Simulation summary

monoclinic copper barium iron nitride CuBa2Fe2N3 [C2/c, no. 15] was studied in HSE, where its mean distance from the Cu site to its 2 nearest neighbours equals 1.888 Å.
Within r²SCAN, orthorhombic MgCd3Se3Te [Amm2, no. 38] is found to have a hole mass (harmonic mean over directions) of 0.290 m_e, a shear modulus (Hill average) of 15.30 GPa, a Young's modulus (Hill average) of 41.47 GPa, a Poisson's ratio (Hill average) of 0.355 and a longitudinal speed of sound in a polycrystal of 3.668 km/s.
Sb2SSe2 [R3m] was studied in evGW@r2SCAN, where its calculated band gap equals 0.67 eV. Experimentally, Sb2SSe2 (alloy, Pnma) has a band gap of 1.25 eV (nanostructure, optical absorption).
trigonal intermetallic IrCu4Ag [P3m1, no. 156] (uniaxial strain ∥ [11-20]: +3%, transverse dimensions constant) was studied in BEEF-vdW, where its calculated band gap equals 0.00 eV.